Calculated properties

Compound, Space group, Case, Method, Result, measured
InSe, "C2/m, No. 12", "[100] axis strained by +2%, remaining dimensions unchanged", HISS, calculated smallest direct gap 2.251 eV, unstrained InSe (hexagonal layered): smallest direct gap 1.4 eV
ordered Hf0.25Zr0.5Ti0.25O2, "C222, No. 21", "biaxial ε∥ = +1.5%, (010) plane", DSH, calculated smallest direct gap 5.661 eV, -
Sr4PBiS, "I4mm, No. 107", -, PBEsol, calculated smallest direct gap 0.469 eV, -
CdSc2SnO6, "R3, No. 146", under uniaxial strain of -0.5% in the [0001] direction, HSE06, calculated smallest direct gap 4.300 eV; median energy of the optical transitions 9.461 eV, -
TaSb2BiO10, "Cm, No. 8", at 8 GPa, PBEsol, calculated smallest direct gap 0.424 eV, -
Sc6WO12, "R-3, No. 148", -, LAK, calculated smallest direct gap 3.725 eV, -
InYAl2N4, "P3m1, No. 156", "biaxial ε∥ = +3%, (0001) plane", HSE06, calculated smallest direct gap 2.398 eV, -
C10H18, "P21/c, No. 14", at 1.5 GPa, HSE06+D3, calculated smallest direct gap 7.789 eV, -
LaYTa2O8, P2, +2.4% shear strain between [010] and [001], mBEEF, calculated smallest direct gap 4.641 eV, -
SiSe2, "P-3m1, No. 164", -, LDA, calculated smallest direct gap 1.072 eV, -
C7H9N, "C2/c, No. 15", at 3 GPa, HSE06+D3, calculated smallest direct gap 4.769 eV, -
ordered Ba0.5Sr0.5Cd2O3, "C2/m, No. 12", -, GW (G0W0 from HSE06), calculated smallest direct gap 2.396 eV, -
LaSeF, "P63/mmc, No. 194", "biaxially strained by +2% in the (0001) plane, cell otherwise fixed", HSE06@PBE, calculated smallest direct gap 2.850 eV, "unstrained LaSeF (P63/mmc): band gap 2.81 eV (powder, diffuse reflectance)"
Ba3Mg2Cu2Sb4, "P-3m1, No. 164", -, LDA (VWN), calculated smallest direct gap 0.570 eV, -
Pb3CdS4, "Pmm2, No. 25", -, HSE06, calculated smallest direct gap 0.898 eV, -
AuS2TaO7, "Cmcm, No. 63", -, HSE06+D3(BJ), calculated smallest direct gap 2.932 eV; median energy of the optical transitions 9.079 eV, -
ordered Hg0.75Zn0.25S0.25Te0.75, "R3m, No. 160", strained +3.6% in shear between [11-20] and [0001], GW (G0W0 from r2SCAN), calculated smallest direct gap 0.349 eV, -
21H-SiC, "P3m1, No. 156", "biaxial ε∥ = +1.5%, (0001) plane", HSE06, calculated smallest direct gap 3.684 eV, "unstrained SiC (cubic, F-43m): smallest direct gap 6.0 eV (300 K)"
Ba3PbO4, "Amm2, No. 38", -, SCAN, calculated smallest direct gap 2.639 eV, -
Cs2SrF4, "I4/mmm, No. 139", -, vdW-DF, calculated smallest direct gap 5.655 eV, -
SnSi4O9, C2, at 1.5 GPa, GW (G0W0 from r2SCAN), calculated smallest direct gap 5.484 eV, -
Lu5CuSe6S2, "R3m, No. 160", -, B3PW91, calculated smallest direct gap 2.557 eV, -
XeF4, I4/m, at 8 GPa, evGW@r2SCAN, calculated smallest direct gap 7.700 eV, -
CsInMo2O8, P-3m1, "+2.4% uniaxial strain along [11-20], other dimensions held", HSE06, "calculated smallest direct gap 5.790 eV; energy relative to the unstrained cell 2.385 meV/atom; uniaxial stress, positive in tension 1.825 GPa", -
KAg2TlSe2, "P-3m1, No. 164", -, GAM, calculated smallest direct gap 0.254 eV, -
Sr3GeO, Pnma, -, sX-LDA, calculated smallest direct gap 0.436 eV, -
wolframite-type MgWO4, P2/c, -, HSE06, calculated smallest direct gap 4.976 eV, "band gap 4.06 eV (wolframite, monoclinic)"
SbGaBr6, "R-3, No. 148", -, HSE06, calculated smallest direct gap 2.386 eV, -
TiZrO4, C2/m, -, RS-DDH, calculated smallest direct gap 5.259 eV; median energy of the optical transitions 9.135 eV, "TiZrO4 (alloy, Pbcn): band gap 3.65 eV (diffuse reflectance at room temperature)"
K2MgC2O6, "R-3m, No. 166", -, r2SCAN, calculated smallest direct gap 4.791 eV, -
Cs2YScSe4, P-3m1, "+3.6% biaxial strain in the (11-20) plane, other dimensions held", r2SCAN, calculated smallest direct gap 2.285 eV, -
ScGaO3, "P63/mmc, No. 194", lattice parameters set to ScInO3 values, WC, calculated smallest direct gap 1.376 eV, -